DFT results

formula & space group & system & lab value & functional & remark & result \\
\hline
rock-salt InP & Fm-3m & +0.8% uniaxial strain along [110] & unstrained InP (F-43m): volume 25.03 Å³/atom (diffraction) & GAM & - & V/N 21.8 Å3/atom \\
ScRhSnAl4 & P4/mmm & +1% biaxial strain in the (100) plane, other dimensions held & - & DFT-r2SCAN & - & mean nearest-neighbor separation 2.665 Å; minimum first-shell distance around Sc 3.005 Å; longest Sc–neighbour distance in the first coordination sphere 3.040 Å \\
Cs2RhCl4IBr & I4mm, no. 107 & - & - & DFT-r2SCAN & - & calculated density 4.147 g/cm3; mean nearest-neighbor separation 2.686 Å; lattice constant a 7.827 Å; lattice constant c 9.378 Å; mean distance d$_{avg}$ of the 6 nearest atoms from the Rh site 2.423 Å \\
Mg2Sc6N & Fm-3m & - & - & DFT-PBEsol & without LO-TO splitting & maximum zone-center phonon frequency (no LO-TO splitting) 415 1/cm \\
MgLaNi$_{2}$Ga$_{2}$ & P$\bar{3}$m1 & +2.4% (0001) biaxial strain & - & SevenNet-l3i5 (machine-learned potential) & - & V/N 18.7 Å3/atom \\
TaNbS$_{5}$ & P4/nmm & - & - & MACE-MPA-0 (machine-learned potential) & doubtful: it relaxed to a cell whose proportions differ from the given one's by over 8% & incompressibility 36 GPa \\
ilmenite-type MgGeO3 & R-3 & -1.5% uniaxial strain along [1-100], other dimensions held & - & PET-OMAD-S (machine-learned potential) & - & E$_{strain}$ 2.464 meV/atom; stress along the uniaxial loading direction (positive for tension) -5.434 GPa \\
TaNbNiAl$_{5}$ & Pmm2 & - & - & SCAN & - & density of states within about 0.2 eV of the Fermi energy 0.611 states/eV per atom \\
arsenic triselenide & P$\bar{3}$m1 & - & As2Se3 (amorphous): shear modulus 6.87 GPa (glass, listed for glass transition range), Young's modulus 18.5 GPa & PBEsol+D3(BJ) & - & G$_{Hill}$ 28.06 GPa; Hill Young's modulus E$_{H}$ 73.00 GPa; C11 120.0 GPa; C12 42.34 GPa; C13 36.34 GPa \\
CaPb$_{2}$Te$_{3}$ & Immm & - & - & DFT-PBEsol & without LO-TO splitting & maximum zone-center phonon frequency (no LO-TO splitting) 165 1/cm \\
zincblende strontium oxide & - & - & SrO (Fm-3m): Poisson's ratio 0.212 (300 K, Hill average of single-crystal elastic constants); SrO (rock salt, Fm-3m): longitudinal speed of sound 5.817 km/s (single crystal, 298 K, Hill average from single-crystal constants, ultrasonic pulse) & B3PW91 & doubtful & VRH Poisson's ratio 0.382; longitudinal acoustic velocity (polycrystalline average) 4.669 km s⁻¹ \\
BaSrGa$_{2}$F$_{10}$ & Imm2 & - & - & DFT-HSE06 & - & calculated VBM–CBM gap 7.53 eV \\
VW$_{4}$C$_{3}$ & I4/mcm & - & - & DFT-r2SCAN & - & enthalpy of formation 0.43 eV atom⁻¹ \\
Ba$_{2}$UMgS$_{6}$ & Fm$\bar{3}$m & - & - & r2SCAN+SOC & - & directional harmonic mean hole mass ⟨1/m$_{h}$*⟩⁻¹ 0.664 m_0 \\
Cu$_{3}$Nb$_{2}$S$_{8}$ & P$\bar{3}$m1 & at the lattice parameters of Pd$_{3}$Nb$_{2}$S$_{8}$ & - & HSE06+D3(BJ) & - & calculated VBM–CBM gap 0.99 eV \\
barium cuprate & P4/nmm & - & - & SevenNet-l3i5 (machine-learned potential) & without LO-TO splitting & maximum zone-center phonon frequency (no LO-TO splitting) 403 1/cm \\